Calculated properties

[PBEsol] NiGaP [No. 216]: lowest zone-centre optic mode frequency (negative when imaginary) = 219.3 cm-1, total EPC strength λ = 0.405, electronic mean free path at room temperature = 6.791 nm
[r²SCAN+D3(BJ)-ATM] ordered YInSe2.5S0.5 [No. 8]: heat of formation = -1.4 eV per atom
[r2SCAN] Au3In2Sn [No. 155]: heat of formation = -0.1 eV per atom
[HISS] HgMg3S2Te2 [Cm]: computed E_g = 1.4 eV
[r2SCAN] RbAgZnS2 [No. 15], constrained to the RbNaZnS2 lattice: lowest zone-centre optic mode frequency (negative when imaginary) = 23.41 cm-1, average high-frequency dielectric constant = 5.094, n_∞ (orientational average) = 2.257
[r2SCAN] Ag2B [No. 194]: N(E) within ~0.2 eV of E_F = 0.345 states/eV per atom
[optPBE-vdW] K2Ag4BiAs [No. 25]: heat of formation = -0.2 eV per atom
[HSE06+D3] H5NCl2 [Imm2]: a = 5.469 Å, lattice constant b = 5.942 Å, c = 6.857 Å, calculated density = 1.341 g cm⁻³, average nearest-neighbor distance = 1.218 Å
[MACE-MPA-0 (machine-learned potential)] TiNiGa [P-62m], +0.5% biaxial strain in the (10-10) plane: lowest zone-centre optic mode frequency (negative when imaginary) = 114.5 cm-1
[MACE-MPA-0 (machine-learned potential)] LiTiPtIn [No. 216]: V/N = 16 Å³ per atom
[r2SCAN] ordered K0.5Li0.5I [No. 63]: V/N = 38 Å³ per atom
[mBJ] ordered Cd0.25Hg0.75S [No. 121]: computed E_g = 1.1 eV
[r2SCAN] TiNb2MoN4 [No. 25]: intrinsic resistivity at 300 K = 30 μΩ·cm
[rSCAN] AlB2-type hafnium diboride, uniaxial strain ε = +1% along [1-100]: N(E) within ~0.2 eV of E_F = 0.092 states/eV per atom, strain energy E_s = 1.771 meV/atom, uniaxial stress σ (positive in tension) = 5.730 GPa
[HSE03] BeZnGeSiAs4 [No. 82]: V/N = 21 Å³ per atom
[r2SCAN] NaRb2TlF6 [No. 148], -2.25% isotropic strain within the (0001) plane: total (electronic + ionic) dielectric constant = 9
[PBEsol] ordered Sc0.5In0.125Al0.375N [No. 160]: conduction-band effective mass = 0.36 m_0
[PET-MAD-S 1.6 (machine-learned potential)] Sc2TaRu3Si3 [No. 38]: V/N = 15 Å³ per atom
[r2SCAN] Co5Al4Si [No. 123] (remark: doubtful): heat of formation = -0.5 eV per atom
[r2SCAN] TiNiAl2 [No. 63]: calculated density = 4.659 g cm⁻³, average nearest-neighbor distance = 2.384 Å, a = 3.961 Å, lattice constant b = 9.239 Å, c = 6.254 Å, average distance from the Ti site to its 13 nearest neighbors = 2.894 Å
[PBEsol] Cs2InScS4 [No. 164], constrained to the Rb2InScS4 lattice: lowest zone-centre optic mode frequency (negative when imaginary) = 54.60 cm-1, average high-frequency dielectric constant = 6.239, n_∞ (orientational average) = 2.498, birefringence (n_e − n_o) = -0.172
[PET-MAD-S 1.6 (machine-learned potential)] ordered CuIn0.5Ga0.5Se2 [No. 82]: alloy formation enthalpy from the I-42m parent compounds CuInSe2 and CuGaSe2 = -6.016 meV/atom
[PET-OMat-S (machine-learned potential)] CsRbH2I4 [I422] (remark: without LO-TO splitting): top zone-centre optical mode = 792 cm-1
[LDA (VWN)] titanium(I) fluoride [No. 166] (remark: doubtful: the average over energy may be far from the value at the Fermi level itself, and can even change the other way): N(E) within ~0.2 eV of E_F = 0.336 states/eV per atom, average v_F = 1.646 10⁵ m/s
[LDA] elemental sulfur [No. 67], at 4 GPa (remark: without LO-TO splitting): top zone-centre optical mode = 735 cm-1 [measured: S (Fddd) at ambient pressure: highest zone-centre phonon 476.8 cm⁻¹ (vibrational spectroscopy below 20 K)]
[PET-OMAD-S (machine-learned potential)] Ga3PAsSb [No. 20]: elastic Debye temperature θ_D = 309.9 K
[PBEsol] CaZnO2 [No. 63]: computed E_g = 2.3 eV
[r2SCAN] Rb2KInIBr3 [No. 6] (remark: doubtful): hole eff. mass (directional harmonic avg.) = 2.026 m_0
[MACE-MPA-0 (machine-learned potential)] HfNb3Se6 [R-3] (remark: without LO-TO splitting): top zone-centre optical mode = 226 cm-1
[rev-vdW-DF2] 2H-tantalum(IV) selenide [No. 194], uniaxial strain ε = -0.8% along [1-100]: N(E) within ~0.2 eV of E_F = 0.833 states/eV per atom, strain energy E_s = 0.599 meV/atom, uniaxial stress σ (positive in tension) = -1.073 GPa
[Hartree-Fock] NaSbSe2 [R-3m], +1.5% biaxial strain in the (11-20) plane, other dimensions held: strain energy E_s = 3.288 meV/atom, mean in-plane stress σ_∥ (positive = tensile) = 1.222 GPa
[HSE06] Hf4PdGa [No. 97]: N(E) within ~0.2 eV of E_F = 0.673 states/eV per atom